Calculated properties

Within HSE06@PBE, the (110) surface of antifluorite sodium selenide (film thickness 9.7 Å) is found to have an ionization energy of 5.25 eV. Within MACE-MPA-0 (machine-learned potential), an ultrathin sheet of B4PN3 is found to have a frequency of the highest optical mode at Γ in the computed cell of 896.9 cm⁻¹. Within WC, the (10-10) surface of w-BN (P63mc) (13.2 Å film) is found to have an EA of 2.70 eV. Measurements on BN (cubic, F-43m) find an electron affinity of -0.3 eV. The (110) surface of Fe2Co (#67) (film thickness 5.8 Å) was studied in DFT-PBE, where its ⟨dNN⟩ equals 2.393 Å, its slab thickness between the outermost nuclei equals 4.594 Å and its smallest interatomic separation equals 2.305 Å. Vac_P^{×} in high-temperature tetragonal niobium oxyphosphate (vs. pure elements, 28 atoms/cell) was studied in SevenNet-0 (machine-learned potential), where its formation energy equals 15.32 eV. Within HSE06@PBE, the (010) surface of AlGa2As3 (Cmc21) (3.5 Å film) is found to have an ionization energy of 5.87 eV. Within DFT-r2SCAN, the (11-20) surface of cesium oxide (Cs2O) (#166) (film thickness 6.4 Å) is found to have an EA of 1.28 eV. Measurements on Cs2O (R-3m) find an electron affinity of 0.6 eV (approximate). Within r2SCAN+D3(BJ), an ultrathin sheet of Janus SnSSe (#156) (5L) is found to have a cleavage energy of 0.31 J m-2. The (010) surface of ZrTiNbN3 (#44) (film thickness 6.6 Å) was studied in DFT-PBE, where its D(E) averaged from about 0.2 eV below to about 0.2 eV above EF equals 0.378 states/eV per atom. Pb4SnSe5 (I4/mmm) was studied in SevenNet-l3i5 (machine-learned potential), where its formation enthalpy equals -0.54 eV per atom. Within DFT-r2SCAN, Ge_As in Al2PAs (#160) (substituted fraction x = 1/7) is found to have a ΔE_sub of 2.39 eV. The (110) surface of CsRb (#221) (film thickness 16.3 Å) was studied in DFT-PBE, where its work function equals 2.13 eV. Th (Fm-3m) was studied in DFT-r2SCAN, where its K0 equals 55 GPa. Measurements on Th (Fm-3m) find a bulk modulus of 56.9 GPa (298 K). Within RPBE, the (110) surface of B1 lead selenide (film thickness 10.7 Å) (remark: doubtful: it includes the strain energy of another functional's geometry) is found to have a surface energy σ of 0.29 J m-2. Within r2SCAN+rVV10, the (010) surface of TlBS3 (#14) (film thickness 11.8 Å) is found to have an EA of 2.71 eV. Within LAK, the (10-10) surface of h-BN-type magnesium oxide (film thickness 18.1 Å) is found to have an EA of 1.94 eV. Experiment gives MgO (rocksalt, Fm-3m) an electron affinity of 0.85 eV (300 K). Within DFT-PBEsol, Vac_O^{×} (site 3 of 3) in MgMn4O6 (#2) (33-site supercell) is found to have a total spin magnetic moment of the cell of 6 μB and a maximum local spin moment of 3.742 μB. Al5InAs6 (#8) was studied in revPBE+D3(BJ), where its calculated band gap equals 1.49 eV. Within DFT-PBE, a slab cut parallel to the (110) plane of CoFe (about 12 Å thick, with ruthenium in place of the outermost iron) is found to have a ⟨dNN⟩ of 2.440 Å, a height difference Δz between the highest and lowest atoms of 10.36 Å and a nearest-neighbour separation between a substitutional atom and the host film of 2.475 Å. Within DFT-HSE06, the (11-20) surface of Sn2SbBr (#187) (film thickness 8.5 Å) is found to have a work function of 4.30 eV. Within PBEsol+D3, Cl substituting for S (site 2 of 3) in Sb2STe2 (P3m1) (1 in 9) (remark: doubtful: it includes the strain energy of another functional's geometry) is found to have a ΔE_sub of -0.37 eV. Ga3Al3As2PSb3 (#157) was studied in PET-MAD-S 1.6+D3(BJ) (machine-learned potential), where its formation enthalpy equals -0.35 eV per atom. TiSe2O6 (#14) was studied in DFT-PBEsol, where its crystal density equals 3.961 g/cm³, its ⟨dNN⟩ equals 1.740 Å, its lattice constant a equals 4.766 Å, its cell length b equals 8.342 Å, its c-axis lattice parameter equals 6.790 Å and its interaxial angle β in the conventional cell equals 110.4 °. Experimentally, it has a = 4.741, b = 8.255, c = 6.755 Å (crystal structure determination, on the paper's own axes). The (100) surface of SnSb (I-4m2) (14.9 Å film) was studied in DFT-PBEsol, where its surface energy σ equals 0.39 J m-2.